Computed values

HSE06 run on AgZnTe2 (I-42d) finished: density of electronic states g(E) within roughly 0.2 eV on either side of the Fermi level = 0.573 states/eV per atom
HSE06 run on GaInP2 (P3m1) finished: me* = 0.19 m0; vs observed: GaInP2 (alloy, F-43m): electron mass 0.092 m_e (film, optically detected cyclotron resonance)
OFR2 run on Sn3Fe13 (Pm-3m) finished: density of electronic states g(E) within roughly 0.4 eV on either side of the Fermi level = 0.778 states/eV per atom, spin polarisation in the vicinity of the Fermi level = -28.83 %, maximum site-projected spin moment = 2.680 μ_B
Stillinger-Weber (force field) run on Zn2Cd5Se3Te4 (R3m), applied [1-100]–[11-20] shear of +2.25% finished: energy difference ΔE with respect to the unstrained lattice = 1.170 meV atom⁻¹, shear stress σs = 0.566 GPa
r2SCAN run on La6In3PSe2 (C2/m) finished: ΔEf = -1.31 eV atom⁻¹
r2SCAN run on sodium aluminum fluoride (I4/mmm), under an applied pressure of 10 GPa (remark: doubtful) finished: directional harmonic mean hole mass ⟨1/mh*⟩⁻¹ = 4.518 m0
MACE-MPA-0 (machine-learned potential) run on In2Ag2Au7 (C2/m) finished: incompressibility = 88 GPa
PBEsol run on InAlSe2 (C2/c) finished: ΔEf = -0.64 eV atom⁻¹